{"formula": "vacancy-ordered double perovskite Rb2HfCl6", "xc": "r2SCAN+rVV10", "shear elastic modulus [GPa]": 10, "Young's modulus E [GPa]": 25}
{"formula": "Nb2Cu3Sb4", "sg": "#194", "xc": "DFT-r2SCAN", "shear elastic modulus [GPa]": 41, "Young's modulus E [GPa]": 109}
{"formula": "α-Cr2O3", "xc": "r2SCAN+U", "shear elastic modulus [GPa]": 120, "Young's modulus E [GPa]": 308, "experimental value": "shear modulus = 130 GPa (α-alumina structure, polycrystal, 300 K), Young's modulus = 314 GPa (experimental value quoted through Pina et al.)"}
{"formula": "Fe5Ni4", "sg": "#139", "xc": "DFT-r2SCAN", "shear elastic modulus [GPa]": 72, "Young's modulus E [GPa]": 193}
{"formula": "Sc10C3Sb4", "sg": "I4/mmm", "xc": "DFT-r2SCAN", "shear elastic modulus [GPa]": 61, "Young's modulus E [GPa]": 151}
{"formula": "TaZnAl", "sg": "Amm2", "xc": "DFT-r2SCAN", "shear elastic modulus [GPa]": 118, "Young's modulus E [GPa]": 287}
{"formula": "Tb2Os2Ge2B", "sg": "#12", "xc": "DFT-PBEsol", "shear elastic modulus [GPa]": 60, "Young's modulus E [GPa]": 156}
{"formula": "Lu2Ge2O7", "sg": "#12", "xc": "DFT-r2SCAN", "shear elastic modulus [GPa]": 56, "Young's modulus E [GPa]": 148}
{"formula": "SrTaO2N", "sg": "#123", "xc": "r2SCAN+rVV10", "shear elastic modulus [GPa]": 138, "Young's modulus E [GPa]": 342}
{"formula": "Ce2Ni5B4", "sg": "#12", "xc": "DFT-r2SCAN", "shear elastic modulus [GPa]": 68, "Young's modulus E [GPa]": 177}
{"formula": "Ba9In4H", "sg": "#87", "xc": "r2SCAN+rVV10", "shear elastic modulus [GPa]": 8, "Young's modulus E [GPa]": 22}
{"formula": "KCOF3", "sg": "#14", "xc": "r2SCAN+rVV10", "shear elastic modulus [GPa]": 10, "Young's modulus E [GPa]": 27}